Computed values

BaMg₂ZnGa [I4mm, No. 107] was studied in r²SCAN+D3(BJ)-ATM, where its D(E) averaged from about 0.2 eV below to about 0.2 eV above EF equals 0.541 states/eV per atom. Within r²SCAN, Zr₂MoIn [P4/mmm, No. 123] is found to have an E_form of -0.29 eV per atom. Within r²SCAN, NiAlGe [F4̄3m, No. 216] is found to have an E_form of -0.42 eV per atom. Within optB86b-vdW, Cd₂MnI₂Cl₄ [C2/m, No. 12] (remark: doubtful: it includes the strain energy of another functional's geometry) is found to have an E_form of -1.09 eV per atom. LuBiO₄ [C2/c, No. 15] was studied in SevenNet-l3i5 (machine-learned potential), where its bulk elastic modulus equals 114 GPa. ScPd2 [Fddd] was studied in HSE, where its D(E) averaged from about 0.2 eV below to about 0.2 eV above EF equals 0.361 states/eV per atom. Within MS-PBEl, SnB [R3m, No. 160] is found to have a D(E) averaged from about 0.2 eV below to about 0.2 eV above EF of 0.280 states/eV per atom and an average electron speed at the Fermi level of 10.82 10⁵ m/s. GaAlN2 [P4/nmm] (+0.8% biaxial strain in the (001) plane) was studied in r²SCAN, where its lattice constant a equals 2.944 Å, its lattice constant c equals 8.230 Å, its theoretical density equals 5.806 g/cm3, its average nearest-neighbor distance equals 2.019 Å, its minimum first-shell coordination distance d_min of N equals 1.983 Å and its longest N bond length in the first coordination shell equals 2.138 Å. Within SevenNet-l3i5 (machine-learned potential), Ca₄ZnSe₅ [I4̄m2, No. 119] is found to have a single-crystal elastic constant C44 of 10.18 GPa, a Voigt-Reuss-Hill Poisson ratio ν_VRH of 0.402, a longitudinal wave velocity of the polycrystalline aggregate of 3.915 km/s, a transverse wave speed cT in a polycrystalline solid of 1.585 km/s and a Debye characteristic temperature from elastic data of 166.6 K. Within GGA-PBEsol, Cd₂Mg₂SSe₃ [Amm2, No. 38] is found to have an effective mass of electrons of 0.15 m_0. TaIr4Al5 [P4/mmm] was studied in HSE, where its E_form equals -1.00 eV per atom. Within HSE, LaCuSnS₃ [P2₁/m, No. 11] ((001) biaxial strain, ε = -1%) is found to have a calculated energy gap of 1.93 eV. Within HSE, BaB2HfO6 [R-3] (+2% uniaxial strain along [11-20], other dimensions held) is found to have an average nearest-neighbor distance of 1.586 Å, a minimum first-shell coordination distance d_min of B of 1.370 Å and a longest B bond length in the first coordination shell of 1.375 Å. Within AM05, ZnInNO [Pmc2₁, No. 26] is found to have a calculated energy gap of 0.20 eV. MgBi₂Te₄ [R3̄m, No. 166] was studied in rVV10 (remark: without LO-TO splitting), where its highest Γ-point phonon frequency equals 190 cm-1. Within HSE, CsK₂InCl₆ [R3, No. 146] is found to have a volume of 35.3 Å³/atom. Within r²SCAN+rVV10, Ag₂HfBr₂Cl₄ [C2/m, No. 12] is found to have an E_form of -1.42 eV per atom. Eu₂O₂Se [P3̄m1, No. 164] (uniaxially strained by -3% along [112̄0], zero transverse strain) was studied in r²SCAN, where its lowest q = 0 optical phonon frequency ν_opt (minus sign if imaginary) equals 100.3 cm-1. Within GGA-PBEsol, TiNiP [P6₃/mmc, No. 194] (remark: without LO-TO splitting) is found to have a highest Γ-point phonon frequency of 472 cm-1. Within HSE, AgInBr4 [I-4] (at 3 GPa) is found to have a calculated direct gap Eg,dir of 3.234 eV. CaMgAu2In2 [P-3m1] was studied in OFR2, where its E_form equals -0.53 eV per atom. Within GGA-PBEsol, PtGeSi [P4/nmm, No. 129] is found to have an E_form of -0.44 eV per atom. Ti₂CO [R3m, No. 160] was studied in PET-OMAD-S (machine-learned potential), where its volume equals 9.8 Å³/atom. Within MACE-MPA-0 (machine-learned potential), LaTaTe4 [Cmc21] is found to have an arithmetic mean of the Voigt and Reuss shear moduli of 15.41 GPa, a Hill-averaged Young's modulus of 40.75 GPa, a Voigt-Reuss-Hill Poisson ratio ν_VRH of 0.323, a longitudinal wave velocity of the polycrystalline aggregate of 2.877 km/s, a transverse wave speed cT in a polycrystalline solid of 1.472 km/s and a Debye characteristic temperature from elastic data of 154.2 K. SrAg2O2 [I41/amd] was studied in r²SCAN+D4, where its effective mass of electrons equals 0.87 m_0. Pt₇Ag [Fm3̄m, No. 225] (in the Pt₇Ni lattice) was studied in DFT-LDA, where its calculated energy gap equals 0.00 eV. Within BEEF-vdW, D022 VPt3 [I4/mmm] is found to have a net spin moment of 0.19 μB/atom. Experimentally, it has a saturation moment per atom of 0.025 μB (4.2 K, high-field magnetization to 150 kOe). barium aluminum tantalate [Fm3̄m, No. 225] (+1% uniaxial strain parallel to [001]) was studied in GGA-PBEsol, where its lowest q = 0 optical phonon frequency ν_opt (minus sign if imaginary) equals 132.6 cm-1, its direction-averaged lattice contribution to the thermal conductivity at room temperature equals 8.419 W m-1 K-1, its lattice thermal conductivity perpendicular to the c axis at room temperature equals 8.583 W m-1 K-1, its phonon thermal conductivity along the c-axis at room temperature equals 8.091 W m-1 K-1 and its average lattice thermal conductivity of the isotopically pure crystal at room temperature equals 8.449 W m-1 K-1. C₂BiO₃ [C2/m, No. 12] was studied in r²SCAN+D3(BJ), where its calculated direct gap Eg,dir equals 2.748 eV. Pt₄AgTiCu₄ [Pmmm, No. 47] (ε_biax = -4.5% in the (100) plane, all other strains zero) was studied in DFT-LDA, where its D(E) averaged from about 0.2 eV below to about 0.2 eV above EF equals 0.469 states/eV per atom. Within AM05, Cu2Sb [Fm-3m] (on the lattice of Rh2Sb) is found to have a D(E) averaged from about 0.2 eV below to about 0.2 eV above EF of 0.364 states/eV per atom and an average electron speed at the Fermi level of 9.267 10⁵ m/s. Within r²SCAN, LaCoNiAs2 [I-4m2] (-3% uniaxial strain along [001], other dimensions held) (remark: doubtful: it relaxed to a cell whose proportions differ from the given one's by over 8%) is found to have a D(E) averaged from about 0.2 eV below to about 0.2 eV above EF of 0.445 states/eV per atom, a spin polarization near the Fermi level of -3.40 %, a maximum local spin moment of 1.399 μ_B, a strain energy per atom of 5.927 meV/atom and an applied uniaxial stress (σ > 0 for tension) of -3.693 GPa.